| compound | space group | case | theory | remark | result | observed |
|---|---|---|---|---|---|---|
| tetragonal ordered Cd0.5Zn0.5O | P4/mmm, no. 123 | in the unit cell of MgZnO2 | PBE+U+D3(BJ) | - | calculated energy band gap 0.00 eV | - |
| rhombohedral aluminum hafnium carbide (Al4Hf3C6) | R-3m, no. 166 | (0001) biaxial strain, ε∥ = +1.5%, ε⊥ = 0 | GGA-PBEsol | doubtful: the k-mesh, or the interpolation on it, may be too coarse | DOS near EF (about ±0.4 eV) 0.144 states/eV per atom | - |
| monoclinic ordered Ga0.75Al0.25As | Cm, no. 8 | (001) plane strained biaxially by -0.5% | MACE-MPA-0 (machine-learned potential) | - | cell volume per atom 23.4 Å³ per atom | - |
| gallium arsenide (GaAs) | - | -3% [001] uniaxial strain | Tersoff (force field) | without LO-TO splitting | maximum zone-center phonon frequency (no LO-TO splitting) 357 cm⁻¹ | unstrained GaAs (F-43m): highest zone-centre phonon 267.5 cm⁻¹ (zone-centre TO phonon) |
| NbWS2Se2 | - | sheet, in-plane εxx = εyy = +1.6% | r²SCAN | - | DOS near EF (about ±0.2 eV) 0.433 states/eV per atom | - |
| tetragonal strontium tin bromide (SrSnBr4) | P4/nmm, no. 129 | at 4 gigapascals | rVV10 | - | cell volume per atom 27.9 Å³ per atom | - |
| rock-salt indium monotelluride | - | - | r2SCAN+D3(BJ) | - | cell volume per atom 29.4 Å³ per atom | volume 29.22 Å³/atom (diffraction) |
| tetragonal hafnium titanium vanadium nitride (HfTiVN3) | I4mm, no. 107 | - | LAK | doubtful: it includes the strain energy of another functional's geometry | enthalpy of formation -1.55 eV/atom | - |
| rhombohedral intermetallic AgCu2Al | R3m, no. 160 | - | GGA-PBEsol | - | DOS near EF (about ±0.2 eV) 0.283 states/eV per atom; mean carrier speed at the Fermi energy 8.369 10⁵ m/s; directionally averaged bare plasma frequency 6.878 eV; in-plane Drude plasma frequency 6.652 eV; c-axis Drude plasma frequency 7.308 eV; orientation-averaged ρλ product 10.09 10⁻¹⁶ Ω m² | - |
| monoclinic TiSSe | P2/m, no. 10 | - | r2SCAN+D3(BJ) | - | calculated energy band gap 0.00 eV | - |
| rhombohedral ordered In1.5Ga0.5O3 | R3, no. 146 | (11-20) plane strained biaxially by -2.4% | GGA-PBEsol | - | cell volume per atom 11.6 Å³ per atom | - |
| K3Cl2Br | P-3m1 | -1% biaxial strain in the (0001) plane | SCAN | - | conduction-band effective mass 0.39 m₀ | - |
| rhombohedral strontium zinc platinum oxide (Sr3ZnPtO6) | R-3c, no. 167 | - | GGA-PBE | - | hole conductivity effective mass (directional harmonic mean) 1.791 m₀ | - |
| cubic zirconium dichloride (ZrCl2) | Fm-3m, no. 225 | - | GGA-PBEsol | - | DOS near EF (about ±0.2 eV) 1.677 states/eV per atom; mean carrier speed at the Fermi energy 1.607 10⁵ m/s; directionally averaged bare plasma frequency 2.684 eV; orientation-averaged ρλ product 11.70 10⁻¹⁶ Ω m² | - |
| RhSi | P21/c | -3.6% uniaxial strain along [001], other dimensions held | optB86b-vdW | doubtful: the average over energy may be far from the value at the Fermi level itself, and can even change the other way | DOS near EF (about ±0.2 eV) 0.079 states/eV per atom | - |
| monoclinic ordered Ta0.5Nb0.5Bi | Cm, no. 8 | - | GGA-PBEsol | - | lowest q = 0 optical phonon frequency ν_opt (minus sign if imaginary) 56.90 cm⁻¹ | - |
| rhombohedral CdFeOS | R3m, no. 160 | -1% [0001] uniaxial strain | optB88-vdW | doubtful: the average over energy may be far from the value at the Fermi level itself, and can even change the other way | DOS near EF (about ±0.2 eV) 0.695 states/eV per atom | - |
| CaSrO4 | C2/m | - | MACE-MPA-0+D3(BJ) (machine-learned potential) | - | enthalpy of formation -2.19 eV/atom | - |
| Al8P7As | Cm | - | r²SCAN | - | cell volume per atom 20.8 Å³ per atom | - |
| hexagonal lithium zinc carbide (LiZnC12) | P6/mmm, no. 191 | - | GGA-PBE | without LO-TO splitting | maximum zone-center phonon frequency (no LO-TO splitting) 1387 cm⁻¹ | - |
| matlockite-type SrFCl | - | - | r²SCAN | - | hole conductivity effective mass (directional harmonic mean) 1.562 m₀ | - |
| Ca2SbF | P4/mmm | - | SevenNet-0 (machine-learned potential) | - | cell volume per atom 25.5 Å³ per atom | - |
| rhombohedral Ag3CuCl2Br2 | R-3m, no. 166 | - | LDA | - | arithmetic mean of the Voigt and Reuss shear moduli 8.81 GPa; VRH Young's modulus 25.44 GPa; elastic stiffness coefficient c11 85.76 GPa; elastic stiffness coefficient c12 62.67 GPa; elastic stiffness coefficient c13 75.50 GPa | - |
| monoclinic ordered In0.5Ga0.25Al0.25N | Cm, no. 8 | (001) plane strained biaxially by +1% | SevenNet-l3i5 (machine-learned potential) | - | energy difference ΔE with respect to the unstrained lattice 2.050 meV atom⁻¹; mean in-plane stress (negative in compression) 2.419 GPa | - |
| rhombohedral ordered Al1.5Ga0.5O3 | R32, no. 155 | - | GGA-PBEsol | - | calculated energy band gap 4.75 eV | Al1.5Ga0.5O3 (alloy, R-3c): band gap 7.88 eV (film, XPS energy-loss onset) |
| hexagonal Co5Pt2SiGe3 | P-6m2, no. 187 | at 6 gigapascals | SevenNet-l3i5 (machine-learned potential) | - | cell volume per atom 13.4 Å³ per atom | - |
| triclinic Si2As3PO14 | P1, no. 1 | (001) biaxial strain, ε∥ = +2%, ε⊥ = 0 | GGA-PBEsol | - | mean nearest-neighbor separation 1.667 Å; minimum first-shell distance around Si 1.775 Å; longest center-to-vertex distance in the Si coordination polyhedron 1.850 Å | - |
| monoclinic ordered MgGa0.5Al1.5O4 | Cm, no. 8 | - | mBJ | - | hole conductivity effective mass (directional harmonic mean) 1.792 m₀ | - |
| tetragonal molybdenum titanium niobium nitride (MoTi3Nb2N6) | P4/mmm, no. 123 | in the unit cell of HfTi3Nb2N6 | GGA-PBEsol | - | calculated energy band gap 0.00 eV | - |
| monoclinic platinum palladium silicide (Pt3PdSi4) | Pm, no. 6 | (010) plane strained biaxially by +1.5% | GGA-PBE | - | cell volume per atom 15.6 Å³ per atom | - |
| Lu3Cr2Ge3 | Cmcm | - | GGA-PBE | - | cell volume per atom 19.6 Å³ per atom | - |
| monoclinic ordered W0.5Mo0.5 | P2/m, no. 10 | - | PET-OMAD-S (machine-learned potential) | - | cell volume per atom 15.5 Å³ per atom | - |